Calculated properties

With rigid-ion Morse (force field), we obtain for TiZrBa2O6 [P4/mmm, No. 123] (+1% isotropic strain within the (100) plane) an elastic strain energy of 2.886 meV atom⁻¹ and an average in-plane normal stress (+ tensile, − compressive) of 3.264 GPa. With PBE, we obtain for Zn3CdS2Se2 [P3m1, No. 156] (under uniaxial strain of +2.4% in the [1-100] direction) an average volume per atom of 23 Å3/atom. Calculations on Pb2LiCsCl6 [P4/mmm, No. 123] (at 3 GPa) with PBEsol yield a computed smallest valence-to-conduction band gap at the same k-point of 1.942 eV. Calculations on ZnMgO2 [P4/mmm, No. 123] (+1.5% isotropic strain within the (001) plane) with HSE06@PBE yield a computed smallest valence-to-conduction band gap at the same k-point of 4.377 eV. As measured, ZnMgO2 (alloy, P63mc) has a band gap of 4.5 eV (film). Calculations on HgZnPbTe3 [Imm2, No. 44] with PBEsol yield a formation energy from the elements of -0.2 eV atom⁻¹. With HSE06, we obtain for Sn2ZrS4Se2 [P3m1, No. 156] a computed smallest valence-to-conduction band gap at the same k-point of 1.875 eV. Calculations on BaPd2 [Fd-3m] (on the lattice of CaPd2) with PET-OMat-S (machine-learned potential) yield an aggregate compressional wave velocity V_P of 4.588 km/s, a transverse sound velocity v_t of the polycrystalline aggregate of 2.200 km/s and a Debye temperature from elastic constants of 274.5 K. Calculations on YLaMgO4 [I4mm, No. 107] with r2SCAN yield an average volume per atom of 13 Å3/atom. Calculations on InCuI3Br [Cm, No. 8] with LDA (remark: doubtful: the gap is so narrow that the bands may be crossed or inverted) yield a computed smallest valence-to-conduction band gap at the same k-point of 0.311 eV. Calculations on NaKI2 [R-3m, No. 166] with r2SCAN yield a harmonic mean of the directional hole effective masses of 1.004 m₀. With PBEsol, we obtain for Hf4CN [I-4m2, No. 119] a density of electronic states g(E) within roughly 0.2 eV on either side of the Fermi level of 0.392 states/eV per atom. Calculations on Sn2CaBaO6 [Imm2, No. 44] with rigid-ion Morse (force field) yield an average volume per atom of 13 Å3/atom. With PBE, we obtain for K2VNbO6 [Fm-3m] (on the lattice of K2TaNbO6) a computed VBM–CBM gap of 0.5 eV. Calculations on ZnSnSeTe [Pm, No. 6] (-2% isotropic strain within the (001) plane) with PBEsol yield an average volume per atom of 27 Å3/atom. With GW (G0W0@PBEsol), we obtain for LaYO3 [P3m1] a computed VBM–CBM gap of 5.9 eV. Calculations on Ga5N4As [I-4m2] with PET-MAD-S 1.6 (machine-learned potential) yield a lowest ω_opt(Γ) (< 0 if imaginary) of 70.33 1/cm. Calculations on Ni3CoGeSi3 [Pm, No. 6] (strained +6.75% in shear between [100] and [010]) with PBEsol yield a density of electronic states g(E) within roughly 0.2 eV on either side of the Fermi level of 0.280 states/eV per atom, an elastic strain energy of 24.43 meV atom⁻¹ and a σ_shear of 9.546 GPa. Calculations on Pd2GeSi [P4/mmm] with PBE yield a formation energy from the elements of -0.3 eV atom⁻¹. Calculations on Zr3SnPb2O9 [P-3m1, No. 164] with PBEsol yield a formation energy from the elements of -2.4 eV atom⁻¹. With PBE, we obtain for AlScO3 [Cm, No. 8] ((100) plane strained biaxially by +2%, remaining dimensions unchanged) (remark: doubtful) an elastic strain energy of 8.438 meV atom⁻¹. With GW (G0W0@PBE), we obtain for GeSiO4 [Cmmm, No. 65] (under uniaxial strain of +2% in the [100] direction) a computed smallest valence-to-conduction band gap at the same k-point of 5.395 eV. With LDA, we obtain for 1T-NiTe2 a density of electronic states g(E) within roughly 0.2 eV on either side of the Fermi level of 0.536 states/eV per atom and a Fermi-surface average of v_F of 6.163 10⁵ m/s. With PBE+U, we obtain for Mn2LiN2F2 [Cm, No. 8] (+1% isotropic strain within the (001) plane) (remark: not the ground state; doubtful) a CBM effective mass of 0.92 m₀. Calculations on Hf2ZrTiO8 [Cm] (-1% biaxial strain in the (010) plane) with SevenNet-0 (machine-learned potential) yield an elastic strain energy of 2.710 meV atom⁻¹ and an average in-plane normal stress (+ tensile, − compressive) of -3.206 GPa. Calculations on GaS [Fm-3m, No. 225] with r2SCAN yield a density of electronic states g(E) within roughly 0.2 eV on either side of the Fermi level of 0.405 states/eV per atom. Calculations on Ga5Sb3Bi2 [R3m] (on the lattice of In5Sb3Bi2) with PBE yield an average distance from each atom to its closest neighbor of 2.884 angstrom and a ⟨d_NN⟩ (Ga site, 4-fold coordination) of 2.912 angstrom. Calculations on Pb5S2SeTe2 [R3m] with LDA (remark: doubtful: the gap is so narrow that the bands may be inverted) yield a harmonic mean of the directional hole effective masses of 0.658 m₀. With PBEsol, we obtain for Zn5HgS6 [Pm, No. 6] a formation energy from the elements of -0.7 eV atom⁻¹. Calculations on MoHfN2 [P-6m2, No. 187] with PBE (remark: doubtful) yield a Fermi-surface average of v_F of 2.733 10⁵ m/s. With r2SCAN, we obtain for Cd2Cl3Br [P-6m2, No. 187] (remark: doubtful) a harmonic mean of the directional hole effective masses of 3.360 m₀. Calculations on VTiBa2S6 [P-3m1, No. 164] with PBE (remark: doubtful) yield a density of electronic states g(E) within roughly 0.2 eV on either side of the Fermi level of 0.309 states/eV per atom. Calculations on Zn3CdSe3Te [Pmm2, No. 25] (strained +5.4% in shear between [010] and [100]) with PBE yield a CBM effective mass of 0.07 m₀.